Within MACE-MPA-0 (machine-learned potential), ordered FeSi₀.₇₅Ge₀.₂₅ in Im3̄m is found to have an E_form of -0.4 eV per atom.
Neutral C in an interstitial position in MoRh₇ in Fm3̄m (32-site supercell, μ_Rh at the Rh-rich limit) was studied in PBEsol, where its formation energy E_f equals 1.0 eV.
Neutral Se on the Mo site in ordered W₀.₅Mo₀.₅Se₂ in R3m (supercell of 24 atoms) was studied in HSE06, where its computed largest spacing between adjacent energy levels near the Fermi level equals 0.452 eV and its computed energy separation between the highest filled and lowest empty states equals 0.000 eV. Experimentally, W0.5Mo0.5Se2 (monolayer, P63/mmc) has an optical gap of 1.57 eV (monolayer, 300 K, photoluminescence).
Within PBEsol, LaY₂Cu in P4/mmm is found to have an E_form of -0.1 eV per atom.
Within HSE06, P substituting for S (5-fold site) in RbAlS2 in Ama2 (1 in 16) is found to have a computed largest spacing between adjacent energy levels near the Fermi level of 2.023 eV, a computed energy separation between the highest filled and lowest empty states of 1.966 eV, a total spin magnetic moment of the cell of 1 Bohr magnetons and a maximum local spin moment of 0.448 Bohr magnetons.
Within r²SCAN, Ru₂NiCu in P4/mmm is found to have a cell parameter a of 2.571 angstrom and a lattice constant c of 7.490 angstrom.
the PdAu₄In(1 0 0) surface in C2/m (slab thickness = 8.7 Å) was studied in HSE06 (remark: doubtful), where its density of states within about 0.2 eV of the Fermi energy equals 0.442 states/eV per atom.
Within LAK, MgV₄O₁₀ in Amm2 is found to have a density of states within about 0.4 eV of the Fermi energy of 0.190 states/eV per atom, a spin polarization around the Fermi energy of 89.56 % and a maximum local spin moment of 0.902 Bohr magnetons.
Within HSE06, Cr5Ir4 in I4/mmm is found to have an E_form of 0.6 eV per atom.
ordered Sc₀.₅In₀.₅N in Pmma was studied in r2SCAN+rVV10, where its computed largest spacing between adjacent energy levels near the Fermi level equals 1.200 eV and its computed energy separation between the highest filled and lowest empty states equals 1.200 eV.
Substitutional Cd on the Hg site in wurtzite-stannite Cu₂HgGeS₄ (substituted fraction x = 1/4) was studied in HISS, where its computed largest spacing between adjacent energy levels near the Fermi level equals 1.947 eV and its computed energy separation between the highest filled and lowest empty states equals 1.947 eV. When undoped Cu2HgGeS4 (high-temperature orthorhombic, Pmn21) is measured, the band gap is 1.6 eV.
Substitutional Fe on the Ru site in NaSr₃RuO₆ in R3̄c (substituted fraction x = 1/4) was studied in r²SCAN (remark: not the ground state), where its total spin magnetic moment of the cell equals 12 Bohr magnetons and its maximum local spin moment equals 2.562 Bohr magnetons.
Within HSE06, β-RbCO₂ is found to have a computed band gap of 4.7 eV.
Ta₃V₃SiGe₂ in P6̄2m was studied in mBEEF, where its volume equals 15 Å³ per atom.
Cs₂ZnSbH in P2₁/m was studied in PET-OMat-S (machine-learned potential), where its incompressibility equals 13 GPa.
Within r2SCAN+D3(BJ), a neutral Sr self-interstitial in SrRuAlO₆ in P312 (supercell of 27 atoms) is found to have a total spin magnetic moment of the cell of 5 Bohr magnetons and a maximum local spin moment of 1.010 Bohr magnetons.
Within r²SCAN, CaLaAgTe₃ in P2₁/m is found to have an electron band mass of 0.42 m_0.
The (010) surface of AgAlS2 in Pna21 (3.9 Å film) was studied in LDA, where its EA equals 3.8 eV.
Within optPBE-vdW, a neutral H interstitial in Ti3IrO in I4/mcm (30-atom cell) is found to have a density of states within about 0.4 eV of the Fermi energy of 0.847 states/eV per atom.
MgAgCu₂ in I4/mmm was studied in r²SCAN, where its cell parameter a equals 3.867 angstrom, its lattice constant c equals 7.733 angstrom, its ρ_calc equals 7.445 g/cm^3, its ⟨d_NN⟩ equals 2.734 angstrom and its minimum interatomic distance equals 2.734 angstrom.
Within PBE0, ordered Hf₀.₅Ti₀.₅O₂ in I4₁md is found to have a Hill-averaged shear modulus G_H of 109.0 GPa, a Young's modulus E in the Hill approximation of 282.4 GPa, a formation energy referenced to the P42/mnm phases of TiO₂ and HfO₂ of 25.46 meV atom⁻¹, a Poisson's ratio (Voigt–Reuss–Hill average) of 0.295, a polycrystalline longitudinal sound velocity of 7.303 km/s and a transverse elastic wave velocity in the polycrystal of 3.938 km/s.
Na substituting for Ca in CaLa2HfO6 in P21/c (1 in 4) was studied in r²SCAN, where its total spin magnetic moment of the cell equals 1 Bohr magnetons and its maximum local spin moment equals 0.078 Bohr magnetons.
Within r2SCAN+SOC, a neutral Te monovacancy (site 2 of 5) in ordered Mg₀.₂Hg₀.₈Te in Cm (30 atoms per supercell, pure elements as reference) (remark: doubtful: it includes the strain energy of another functional's geometry) is found to have a formation energy E_f of 1.4 eV.
Within PET-OMat-S (machine-learned potential), substitutional Sn on the Sb site (next to 4 Ga) in InGa₄As₂Sb₃ in I4̄m2 (substituted fraction x = 1/15) is found to have an energy of substitution of 0.6 eV.